Simulation summary

## Al₂Y₄O (100) surface [I4/mmm], 4.5 Å film
LDA results
electronic density of states near the Fermi level (within about 0.2 eV): 0.957 states/eV per atom

## Rh₂Mg₂Sr (100) surface [P4/mbm], 3.9 Å film
HSE06 results
remark: doubtful
work function Φ: 3.09 eV

## ZnLiNaO₂ (100) surface [C2/m], 21.1 Å film
r2SCAN results
theoretical E_g^dir: 2.260 eV

## MgZnGa2Al2O8 [Imm2]
LDA results
m_e*: 0.31 m_0

## FeSi-type RuGe, C_Ge, 1 in 16
LC-ωPBE results
theoretical maximum gap around the Fermi energy: 4.655 eV
theoretical E_gap (HOMO-LUMO): 4.655 eV
lab value: undoped RuGe (B20 cubic, P213): band gap 0.15 eV (ceramic, electrical resistivity)

## ZrTeS4 [C2/m]
PET-MAD-S 1.6+D3(BJ) (machine-learned potential) results
remark: without LO-TO splitting
highest phonon wavenumber at q = 0 (without LO–TO splitting): 314 1/cm

## Be₂Si₂SbAs₃ [C2]
r2SCAN results
photon energy at which the absorption coefficient reaches 10 μm⁻¹: 2.555 eV
reflectance at 589 nm: 34.77 %
refractive index n (λ = 589 nm): 3.874
extinction coefficient κ (λ = 589 nm): 0.052
refractive index n (λ = 193 nm): 1.502
extinction coefficient κ (λ = 193 nm): 2.817

## ordered Zr₂Ge₀.₅Si₀.₅ (101) surface [P4/mcc], 6.2 Å film
HSE06 results
electronic density of states near the Fermi level (within about 0.2 eV): 0.586 states/eV per atom

## Sc2AsSb [P4/mmm], (110) surface, 14.0 Å film
HISS+SOC results
remark: doubtful: it includes the strain energy of another functional's geometry
surface energy σ: 0.57 J m-2

## Nb₂Ta₄C₃ [P31m], neutral Nᵢ, 27-atom cell
r²SCAN+SOC results
electronic density of states near the Fermi level (within about 0.4 eV): 0.317 states/eV per atom

## Na3ScBr6 [P-31c], (0001) surface, 6.5 Å film
PBEsol results
theoretical band gap: 3.50 eV

## BiSn₃Cu₂Au₂ [P3m1]
r²SCAN+SOC results
electronic density of states near the Fermi level (within about 0.2 eV): 0.385 states/eV per atom